First-principles data

Within MS1, TiAl2 (I41/amd) is found to have a density of electronic states g(E) within roughly 0.4 eV on either side of the Fermi level of 0.420 states/eV per atom.
Within DFT (LDA), SbAsN2O2 (P1) (remark: doubtful: it relaxed to a cell whose proportions differ from the given one's by over 8%) is found to have a hole eff. mass (directional harmonic avg.) of 1.924 m_0.
Within DFT-HSE06, a neutral tantalum-on-molybdenum antisite defect (Ta_Mo) in Ta2Mo (P-3m1) (supercell size: 36 atoms) is found to have a density of electronic states g(E) within roughly 0.4 eV on either side of the Fermi level of 0.816 states/eV per atom.
Tungsten at the zirconium position (W_Zr) in Ruddlesden-Popper Ba2ZrO4 (I4/mmm) (1-in-5 replacement) was studied in r2SCAN+D3(BJ) (remark: doubtful: the run may have ended in a false, metastable or unconverged electronic or spin state), where its energy of substitution equals 5.35 eV.
CdZn3Se2Te2 (P3m1) was studied in SevenNet-0 (machine-learned potential), where its enthalpy of formation equals -0.55 eV atom⁻¹.
A (11-20) slab of Ru2Ni3Cu2 (R-3m) (6.5 Å thick film) was studied in DFT-r2SCAN, where its calculated electronic band gap equals 0.00 eV.
ThIn2PbTe4 (P2/m) was studied in DFT-PBEsol, where its calculated max. energy gap near E_F equals 0.231 eV and its calculated gap between the highest occupied and lowest unoccupied levels equals 0.231 eV.
As measured, PdSn2 (I41/acd) has a volume of 21.37 Å³/atom (diffraction). Within DFT (LDA), PdSn2 (Fm-3m) is found to have a mean atomic volume of 22.2 A^3/atom.
Tin at the molybdenum position (Sn_Mo) in β-MoB2 (1-in-8 replacement) was studied in DFT-HSE06, where its density of electronic states g(E) within roughly 0.4 eV on either side of the Fermi level equals 0.187 states/eV per atom.
Phosphorus at the sulfur position (P_S) (site 5 of 5) in Hf2Zr2S5Se3 (P3m1) (1-in-15 replacement) was studied in HSE06+D3(BJ) (remark: doubtful), where its calculated max. energy gap near E_F equals 0.815 eV, its total spin magnetic moment of the cell equals 0.500 Bohr magnetons and its maximum local spin moment equals 0.103 Bohr magnetons.
Within PET-MAD-S 1.6 (machine-learned potential), Mg3Zn2Sn (P4/mmm) is found to have a mean atomic volume of 19.4 A^3/atom.
Mercury at the sodium position (Hg_Na) in juangodoyite Na2CuC2O6 (P21/c) (1-in-8 replacement) was studied in DFT-PBEsol (remark: doubtful: the moment doesn't fit the electron count, so bands are partly filled on this k-mesh), where its calculated max. energy gap near E_F equals 2.135 eV and its calculated gap between the highest occupied and lowest unoccupied levels equals 0.000 eV.
A 2D sheet of PbFI (P4/nmm) (number of layers: 1) was studied in r2SCAN+rVV10, where its ionization potential equals 6.86 eV.
Within PET-MAD-S 1.6 (machine-learned potential), a neutral silicon-on-germanium antisite defect (Si_Ge) (4-fold site) in GeSiC3 (Cm) (30-atom host supercell, chemical potentials taken from the elemental phases) is found to have an E_f of -1.20 eV.
A (101) slab of Zr4Ag (I4/m) (10.7 Å thick film) was studied in BEEF-vdW, where its density of electronic states g(E) within roughly 0.2 eV on either side of the Fermi level equals 1.257 states/eV per atom.
Within DFT-PBEsol, a neutral N interstitial in La3PdAl3Si2 (P31m) (27-atom cell, from the pure elements) is found to have an E_f of -1.64 eV.
Within HISS, 6R-TaSe2 (R3m) is found to have a density of electronic states g(E) within roughly 0.4 eV on either side of the Fermi level of 0.445 states/eV per atom.
Within DFT-r2SCAN, the (001) surface of Hf2RuAu6 (C2/m) (18.5 Å film) is found to have a surface energy γ of 1.47 J/m².
The (100) surface of IrRhGe4 (I41/amd) (8.3 Å film) was studied in DFT-PBEsol, where its surface energy γ equals 1.20 J/m².
A (110) slab of ZrV2Ru3 (P4/mmm) (8.4 Å thick film) was studied in DFT-r2SCAN, where its surface energy γ equals 2.56 J/m².
The (11-20) surface of La2RuAlO6 (R-3) (11.1 Å film) was studied in DFT-HSE06, where its conduction band minimum below the vacuum level equals 3.42 eV.
A (110) slab of AuPb3 (I-42m) (8.5 Å thick film) was studied in DFT-r2SCAN, where its vacuum work function equals 3.70 eV.
Lithium at the magnesium position (Li_Mg) in Mg2Sc3Cu (P4/mmm) (1-in-8 replacement) was studied in DFT-HSE06, where its energy of substitution equals 0.58 eV.
A (001) slab of Ir4InSe8 (F-43m) (15.9 Å thick film) was studied in DFT-r2SCAN, where its density of electronic states g(E) within roughly 0.2 eV on either side of the Fermi level equals 0.490 states/eV per atom.